crystal  symmetry  case  theory  remark  E$_{vac}$ − E$_{CBM}$ [eV]  observed
(11$\bar{2}$0) SnSi$_2$CGe$_2$ surface  P3m1  thickness t = 7.5 Å  DFT-PBE  -  4.56  -
(010) SnGeSb$_2$Te$_5$ surface  Cm  thickness t = 12.4 Å  DFT (LDA)  -  4.21  -
(100) CsNa$_3$O$_2$ surface  C2/m  thickness t = 6.7 Å  DFT (LDA)  -  1.15  -
(11$\bar{2}$0) InAlN$_2$ surface  P3m1  thickness t = 6.6 Å  DFT-PBEsol  -  4.32  -
(010) Ga$_5$As$_4$Sb surface  Cm  thickness t = 6.1 Å  DFT-PBEsol  -  4.83  -
(11$\bar{2}$0) InAl$_3$N$_4$ surface  P3m1  thickness t = 8.0 Å  DFT-PBEsol  -  3.98  -
(001) rock-salt PbTe surface  -  thickness t = 12.9 Å  WC  -  3.63  PbTe (Fm-3m): electron affinity = 4.6 eV (photoemission)
Sb2SSeTe  R3m  sheet, 2 layers  r²SCAN+rVV10  doubtful  5.12  -
GaAlN2  P4/mmm  (110) surface, 18.6 Å film  DFT-PBEsol  -  3.65  -
Ta2O5  Cmmm  (010) surface, 13.0 Å film  DFT-PBEsol  -  4.72  Ta2O5 (phase not stated): electron affinity = 3.3 eV
In2AlSb3  I-4m2  (100) surface, 9.1 Å film  DFT-PBEsol  -  3.99  -
(100) In$_4$AlSb$_5$ surface  Imm2  thickness t = 4.6 Å  DFT-PBEsol  -  3.76  -